First-principles data

At the hybrid DFT (HSE06) level, ordered Mg₀.₇₅Hg₀.₂₅F₂ (C2/m, no. 12) shows a calculated lowest direct band-gap energy E_dir of 5.498 eV.
According to DFT (PBEsol), Al₂GeO₅ (Pnma, no. 62) (same cell size and shape as Al₂SiO₅) has a calculated lowest direct band-gap energy E_dir of 4.156 eV.
In experiments on unstrained Si3N4 (γ, spinel, Fd-3m), the band gap is 5.05 eV (direct). According to GFN1-xTB (tight binding), beta-silicon nitride (P6₃/m, no. 176) ([112̄0] axis strained uniaxially by +4.5%) has a calculated lowest direct band-gap energy E_dir of 4.771 eV.
According to DFT (PBEsol), ordered Sn₀.₂₅Ge₀.₂₅Si₀.₅O₂ (P2/m, no. 10) ([010] axis strained uniaxially by +1%) has a calculated lowest direct band-gap energy E_dir of 2.018 eV.
At the HSE06@PBE level, Ba₂LaSbO₆ (R3̄, no. 148) (remark: doubtful: the k-points may have missed a band edge, or a crossing of bands) shows a calculated lowest direct band-gap energy E_dir of 6.049 eV.
Experimentally, unstrained GeO2 (rutile, P42/mnm) has a band gap of 4.68 eV. At the WC level, rutile germanium dioxide (P4₂/mnm, no. 136) (uniaxial strain ∥ [100]: +1.6%, transverse dimensions constant) shows a calculated lowest direct band-gap energy E_dir of 1.396 eV.
At the r²SCAN+rVV10+SOC level, AgYF₂I₂ (R3m, no. 160) shows a calculated lowest direct band-gap energy E_dir of 0.902 eV.
At the HSE06@PBE level, Al₃P₂As (P3m1, no. 156) (+1.5% (101̄0) biaxial strain) shows a calculated lowest direct band-gap energy E_dir of 3.089 eV.
At the DFT (PBE) level, Pb2HfZrO6 (P4mm) (-0.8% biaxial strain in the (110) plane) shows a calculated lowest direct band-gap energy E_dir of 2.477 eV.
According to HSE06@PBE, YAl3N4 (P-43m) has a calculated lowest direct band-gap energy E_dir of 4.391 eV.
In experiments on Ti0.5Zr0.5O2 (alloy, Pbcn), the band gap is 3.65 eV (diffuse reflectance at room temperature). According to hybrid DFT (HSE06), ordered Ti₀.₅Zr₀.₅O₂ (R3̄m, no. 166) has a calculated lowest direct band-gap energy E_dir of 3.454 eV.
As measured, unstrained GaPO4 (P3121) has a band gap of 7.1 eV. At the B3LYP level, gallium phosphate (C222₁, no. 20) ([010] axis strained uniaxially by -1.6%) shows a calculated lowest direct band-gap energy E_dir of 6.774 eV.